r2SCAN-L predicts that B1 ytterbium arsenide has a computed band gap Eg of 0.00 eV. Experimentally, YbAs (Fm-3m) has a band gap of 0 eV (a metal, no gap).
LAK gives chalcopyrite copper gallium telluride a bulk modulus of 48 GPa. Experiment gives CuGaTe2 (I-42d) a bulk modulus of 51.5 GPa (from speeds of sound).
r2SCAN predicts that Li2In2SiSe6 in Cc has a V/N of 25.9 A^3/atom. When it is measured, the volume is 25.07 Å³/atom (296 K, diffraction).
r2SCAN+rVV10 gives rock-salt gadolinium nitride a cohesive energy (Ec) of 6.41 eV atom⁻¹.